At the DFT-r2SCAN level, Cu4Al3 [R-3] shows a V/N of 12.6 Å3/atom.
According to DFT-r2SCAN, cubic Mg<sub>4</sub>TeS<sub>3</sub> [Pm-3m] has a crystallographic density D<sub>x</sub> of 3.33 g/cm^3, a signed distance to the hull of all other phases (positive above) of 143 meV per atom and a cohesive energy (E<sub>coh</sub>) of 3.63 eV atom⁻¹.
According to DFT-r2SCAN, a dilute Al solute in beta-V2N [P-31m] has a solution energy of Al of 0.69 eV, an E<sub>sol</sub>(Al) at the solubility limit of 1.47 eV and a ΔV<sub>rel</sub>(Al) of 0.7 Å³.
According to DFT-HSE06, monoclinic Hg<sub>2</sub>MgTe<sub>3</sub> [Cc] has a calculated E<sub>gap</sub> of 1.05 eV.
According to DFT-r2SCAN, monoclinic In<sub>5</sub>Ru<sub>2</sub>Zr<sub>4</sub> [P2/m] (remark: −0.52 eV and −0.84 eV on other faces) has a H adsorption energy (r2SCAN) of -0.494 eV.
According to r2SCAN+rVV10, a (011)-oriented orthorhombic AgCu<sub>2</sub>Y<sub>6</sub> surface [Immm] has a WF of 3.18 eV.
According to DFT-r2SCAN, trigonal ZrLa<sub>2</sub>N<sub>3</sub> [P-3m1] has a bulk modulus K of 166 GPa.
At the DFT-r2SCAN level, a (10-10)-oriented hexagonal GaZr<sub>2</sub>N surface [P6<sub>3</sub>/mmc] shows a CO<sub>2</sub> adsorption energy ΔE<sub>ads</sub> in the molecular state from r2SCAN of -2.29 eV.
According to DFT-r2SCAN, a (0001)-oriented hexagonal Sc<sub>3</sub>ZnN<sub>2</sub> surface [P6<sub>3</sub>/mmc] has a surface energy per unit area of 1.31 J/m^2.
According to DFT-r2SCAN, tetragonal Ni<sub>4</sub>Co<sub>4</sub>Fe [I4/mmm] has a bulk modulus K of 213 GPa.
According to the study of a defect (r2SCAN, against HSE06's band edges), Sb on Se's site in Cu2InAlSeS3 [P1] has a formation energy of the defect with the Fermi level at mid-gap, under growth conditions that favour it of 1.34 eV and a formation energy of the defect on its preferred site (Fermi level at midgap, most favourable chemical potentials) of 1.34 eV.
At the r2SCAN+rVV10 level, wolframite-type TaScO<sub>4</sub> shows a vertical energy gap from the conduction band edge to the next band up of 0.02 eV, a minimum splitting between the top two valence bands near the VBM of 0.00 eV, a smallest principal effective mass of holes of 2.58 m_e, a m<sub>h</sub>* along the heaviest direction of 6.68 m_e, an absolute VBM offset between spin channels of 0.00 eV and a splitting between the top two valence bands at the VBM of 0.24 eV.
At the an estimate of Ce³⁺'s light (PBEsol ΔSCF and a learned potential's force constants) level, double perovskite YBa<sub>2</sub>SbO<sub>6</sub> shows a predicted Stokes shift ΔS of the Ce³⁺ activator of 0.14 eV and an estimated bandwidth of each component of the Ce³⁺ emission doublet at room temperature of 173 meV.
According to DFT-r2SCAN, a (210)-oriented cubic V<sub>7</sub>Ge surface [Pm-3] has a surface energy per unit area of 2.73 J/m^2.
At the r2SCAN+rVV10 level, tetragonal Nb<sub>2</sub>Ba<sub>3</sub>O<sub>7</sub> [I4/mmm] shows a formation energy of -3.14 eV atom⁻¹.
At the DFT-r2SCAN level, hexagonal GaCoZr [P-62m] shows a shear modulus G of 73 GPa and a Young's modulus of elasticity of 187 GPa.
At the DFT-r2SCAN level, a (100)-oriented cubic TiSr<sub>16</sub>Ge<sub>15</sub>O<sub>48</sub> surface [Fm-3m] shows a surface energy per unit area of 1.26 J/m^2.
According to DFT-r2SCAN, monoclinic Zn<sub>2</sub>Ge<sub>2</sub>SbP<sub>3</sub> [C2] has a shear modulus G of 47 GPa and a Young's modulus of elasticity of 117 GPa.
According to a hybrid's calculation of manganese's light (HSE06 ΔSCF on r2SCAN+U's structure, scaled to measurement), tetragonal BeZnSi<sub>2</sub>N<sub>4</sub> [I-4] has a Mn²⁺ emission energy of 1.952 eV.
At the r2SCAN+rVV10 level, tetragonal SnCdCu<sub>2</sub>Te<sub>4</sub> [I-42m] shows a vertical energy gap from the conduction band edge to the next band up of 1.61 eV, a minimum splitting between the top two valence bands near the VBM of 0.00 eV, a smallest principal effective mass of holes of 0.54 m_e, a m<sub>h</sub>* along the heaviest direction of 0.55 m_e, an absolute VBM offset between spin channels of 0.00 eV and a splitting between the top two valence bands at the VBM of 0.00 eV.
According to r2SCAN+rVV10, a (212)-oriented tetragonal Bi<sub>2</sub>TlCa surface [P4/mmm] has a surface energy per unit area of 0.54 J/m^2.
According to DFT-PBEsol, orthorhombic NiTbGe<sub>2</sub> [Cmcm] has a bulk modulus K of 113 GPa.
At the r2SCAN+U+rVV10 level, the (112) surface of CaCuF4 [I4/mcm] shows a VBM depth below vacuum of 8.16 eV.
At the HSEsol level, K16TlBi7Cl40 [Cm] shows a V/N of 26.9 Å3/atom.